compound, space group, case, method, remark, result, measured
RbTlSnF6(11-20) surface, "P3m1, trigonal", 6.2 Å film, DFT (PBE), -, conduction band minimum below the vacuum level 1.97 eV, -
LiNH2O3, "P2_1/c, monoclinic", "freestanding sheet, 2 layers", DFT (r2SCAN), -, conduction band minimum below the vacuum level 3.08 eV, -
LiAlH4, P-43m, "(110) surface, 11.3 Å film", AM05, -, valence band maximum below the vacuum level 6.87 eV, -
rhombohedral In2O3(0001) surface, -, 4.8 Å film, DFT (PBEsol), -, avg. NN distance rNN 2.028 angstrom; film thickness (nucleus to nucleus) 3.115 angstrom; shortest interatomic contact 1.995 angstrom, -
half-Heusler YPtSb, -, "neutral Y self-interstitial, 48-atom cell", hybrid DFT (HSE06), "doubtful: the moment doesn't fit the electron count, so bands are partly filled on this k-mesh", calculated widest band gap in the vicinity of the Fermi level 0.567 eV; calculated energy separation between the highest filled and lowest empty states 0.000 eV; net μ_spin per cell 2 μB; largest local magnetic moment (spin contribution) 0.295 μB, undoped YPtSb (F-43m): band gap = 0.16 eV (high-temperature resistivity)
beta-Li3PO4, Pmn21, "neutral O vacancy (site 1 of 3), 32-atom cell", DFT (PBE), -, largest displacement of a host atom 0.169 angstrom, -
InGaTe2, R-3m, "neutral Te vacancy, 28-atom cell, from the pure elements", DFT (PBEsol), -, formation energy E_f 1.58 eV, -
Al4Te2SeS, -, freestanding sheet, DFT (PBEsol), -, avg. NN distance rNN 2.458 angstrom; vertical height h between the lowest and highest atoms 5.350 angstrom; unit cell dimension a 3.851 angstrom; unit cell dimension b 6.622 angstrom; Al–neighbour distance averaged over the 4 closest atoms 2.540 angstrom, -
MgO, -, "(001)-cut slab, about 8 Å thick, with Cd for the outermost Mg", HSE06@PBE, -, conduction band minimum below the vacuum level 2.42 eV, -
Mn2V2O7(110) surface, "C2/m, monoclinic", 10.0 Å film, DFT (PBEsol), -, magnetic moment 0.91 μB/atom, -
Cd3Hg3Se2Te4, "P1, triclinic", "substitutional I impurity at the Se site (site 1 of 2), 1 in 4", DFT (PBEsol), -, substitution energy E_sub 0.36 eV, -
MgCu3(11-20) surface, "R-3m, rhombohedral", 5.4 Å film, revPBE, -, average DOS within approximately ±0.2 eV of the Fermi level 0.404 states/eV per atom, -